We ran DFT-r2SCAN on trigonal AcCuTeO6 (P312) ([11-20]–[0001] shear strain: +2.4%) (remark: without LO-TO splitting) and found that its highest optical phonon frequency at Γ is 711 cm-1. We ran DFT-HSE06 on trigonal Na2LiRhH6 (P-3m1) (biaxial ε_∥ = +1.6%, (0001) plane) (remark: without LO-TO splitting) and found that its highest optical phonon frequency at Γ is 1928 cm-1. We ran DFT-PBEsol on ZrO2 (Pbca) (remark: without LO-TO splitting) and found that its highest optical phonon frequency at Γ is 780 cm-1. In experiments on ZrO2 (monoclinic, P21/c), the highest zone-centre phonon is 753 cm⁻¹ (powder, Raman spectroscopy). We ran DFT-r2SCAN on trigonal In2Ga2As3Sb (P3m1) (+1.6% axial strain in the [1-100] direction) (remark: without LO-TO splitting) and found that its highest optical phonon frequency at Γ is 250 cm-1. We ran DFT-PBEsol on tetragonal HfTaNbC3 (I4mm) (remark: without LO-TO splitting) and found that its highest optical phonon frequency at Γ is 645 cm-1. When rhombohedral Rb3SbTe3 (R3m) (with the lattice vectors of Cs3SbTe3) is calculated with DFT-r2SCAN (remark: without LO-TO splitting), the highest optical phonon frequency at Γ is 165 cm-1. We ran PET-OMat-S (machine-learned potential) on monoclinic Cd3In2GaP3Se3 (Cm) (biaxial ε_∥ = -0.8%, (010) plane) (remark: without LO-TO splitting) and found that its highest optical phonon frequency at Γ is 327 cm-1. We ran DFT-HSE06 on C40 VSi2 (P6222) (remark: without LO-TO splitting) and found that its highest optical phonon frequency at Γ is 449 cm-1. When FePt2 (Immm) is calculated with MACE-MPA-0 (machine-learned potential) (remark: without LO-TO splitting), the highest optical phonon frequency at Γ is 187 cm-1. We ran PET-MAD-S 1.6 (machine-learned potential) on tetragonal VTiRh6 (P4/mmm) (remark: without LO-TO splitting) and found that its highest optical phonon frequency at Γ is 253 cm-1. When trigonal PdAuPtSn2 (P3m1) (with the lattice vectors of PdAuNiSn2) is calculated with PET-OMat-S (machine-learned potential) (remark: without LO-TO splitting), the highest optical phonon frequency at Γ is 213 cm-1. When monoclinic LiTaF6 (C2/m) (with the lattice vectors of LiVF6) is calculated with DFT-r2SCAN (remark: without LO-TO splitting), the highest optical phonon frequency at Γ is 723 cm-1. We ran DFT-r2SCAN on monoclinic NaO2Cl (C2/c) (-0.5% axial strain in the [001] direction) (remark: without LO-TO splitting) and found that its highest optical phonon frequency at Γ is 842 cm-1. We ran DFT-PBEsol on wurtzite CdO (P63mc) (remark: without LO-TO splitting) and found that its highest optical phonon frequency at Γ is 434 cm-1. In the lab, CdO (rocksalt, Fm-3m) shows a highest zone-centre phonon of 262 cm⁻¹ (infrared measurements). When CaHfN2 (I41/amd) is calculated with PET-OMAD-S (machine-learned potential) (remark: without LO-TO splitting), the highest optical phonon frequency at Γ is 545 cm-1. When tetragonal Ti2Rh (I4/mmm) (-3.6% biaxial strain in (001), no Poisson relaxation) is calculated with DFT-HSE06 (remark: without LO-TO splitting), the highest optical phonon frequency at Γ is 396 cm-1.